orthorhombic Ni₂RuHf₃Ge₃ in Amm2; PBE; largest spin moment on one atom 0.000 μB
monoclinic PtNiPd₂Ge₄ in Pm; PBEsol; lattice constant a 5.617 Å; lattice constant b 3.578 Å; lattice constant c 6.079 Å; density 10.29 g/cm³; mean distance to the nearest neighbour 2.438 Å; β of the conventional cell 90.09 °
tetragonal Bi₄Sb in I4/mmm; PBE+D3; energy of formation 0.18 eV/atom
WSSe, sheet, in-plane strain: -1.6%, biaxial; HSE06@PBE; calculated smallest direct gap 2.445 eV
tetragonal Sn₂LaKO₆ in P4/mmm, +2% strain along the [001] axis, no transverse cell relaxation; PBE+D3(BJ); mean electron mass 0.20 m_e
B6N5Sb in Cm; r2SCAN; energy of formation -0.46 eV/atom
orthorhombic PtCoRuSi₆ in Imm2, +1.5% isotropic strain within the (100) plane; LAK; volume 14.6 Å³/atom
rhombohedral SnHgSiO in R3m; r2SCAN; density of states within about 0.2 eV of the Fermi level 0.120 states/eV per atom
cubic CoFe₇ in Im-3m; PBE; density of states within about 0.2 eV of the Fermi level 0.847 states/eV per atom; spin polarisation near the Fermi level 31.34 %; largest spin moment on one atom 2.400 μB
cubic PbCsF₃, -1% [111] uniaxial strain; LDA; energy relative to the unstrained cell 0.311 meV/atom; uniaxial stress, positive in tension -0.277 GPa
wolframite-type ReMnO₄; r2SCAN; net moment 0.00 μB/atom
rhombohedral BiInSeTe₂ in R3m; HSE06; calculated band gap 0.54 eV
tetragonal CaSrPI in P4/mmm; PBEsol; bulk modulus 39 GPa
t-Se, external pressure of 4.5 GPa; PBE+D3(BJ); lattice constant a 3.813 Å; lattice constant c 5.160 Å; density 6.056 g/cm³; mean distance to the nearest neighbour 2.468 Å; shortest distance from Se to its first shell of neighbours 2.468 Å; longest distance from Se to its first shell of neighbours 2.468 Å; vs measured: Se (hexagonal, P3121) at ambient pressure: a = 4.366, c = 4.959 Å (298 K); Se (hexagonal-rhombohedral (grey, metallic), P3121) at ambient pressure: density 4.82 g/cm³
trigonal Pb₃S₂Se in P-3m1, -3% isotropic strain within the (0001) plane; HSE06 (remark: doubtful: the gap is so narrow that the bands may be crossed or inverted); calculated smallest direct gap 0.546 eV
monoclinic Mg₄S₃Te in Cm, external pressure of 4 GPa; PBE; calculated band gap 2.08 eV
cubic AlLu₄LiS₈ in F-43m; PBE (remark: doubtful: it includes the strain energy of another functional's geometry); energy of formation -1.79 eV/atom
antifluorite Rb₂S in Fm-3m; PBE0; calculated band gap 3.81 eV
B2 FeCo, external pressure of 4.5 GPa; LDA; volume 10.4 Å³/atom; vs measured: FeCo (Pm-3m) at ambient pressure: volume 11.66 Å³/atom (diffraction)
rhombohedral SnSrCSe in R3m, external pressure of 2 GPa; optB88-vdW; calculated band gap 0.00 eV
Ni8Ge3Si in Imm2, at 6 GPa; PBEsol; density of states within about 0.4 eV of the Fermi level 0.514 states/eV per atom
rhombohedral CuAgCo₂ in R3m, +2% isotropic strain within the (0001) plane; SevenNet-0 (machine-learned potential); energy relative to the unstrained cell 9.601 meV/atom; mean in-plane stress, positive in tension 5.467 GPa
monoclinic NaCsGe₂Br₆ in Pm; r²SCAN+D3(BJ); mean electron mass 0.58 m_e
tetragonal Zr₂LaKO₆ in P4/mmm, keeping the KLaTi₂O₆ lattice; PBE0; calculated band gap 5.53 eV
tetragonal Hg₅Se₂Te₃ in I-4m2; LAK; energy of formation -0.03 eV/atom
monoclinic CoFeLi₂O₄ in C2/m; r2SCAN; net moment 0.62 μB/atom
MnHg2Ge2 in Fmmm; MACE-MPA-0 (machine-learned potential) (remark: not the ground state); volume 20.7 Å³/atom
rhombohedral Al₂NP in R3m, +1.2% isotropic strain within the (0001) plane; PBEsol; lowest optical phonon at the zone centre (negative if imaginary) 148.4 cm⁻¹
trigonal Nb₂ZrTi₃N₆ in P3m1, external pressure of 4 GPa; r2SCAN; change in volume -1.310 %
Ga2PSb in R-3m; MACE-MPA-0 (machine-learned potential); volume 20.3 Å³/atom
orthorhombic Al₂Co₄NbTi in Pmm2; PBEsol; lattice constant a 3.648 Å; lattice constant b 3.842 Å; lattice constant c 7.152 Å; density 7.131 g/cm³; mean distance to the nearest neighbour 2.471 Å; shortest distance from Ti to its first shell of neighbours 2.381 Å
hexagonal MoTaS₄ in P-6m2; LDA+SOC; density of states within about 0.2 eV of the Fermi level 0.377 states/eV per atom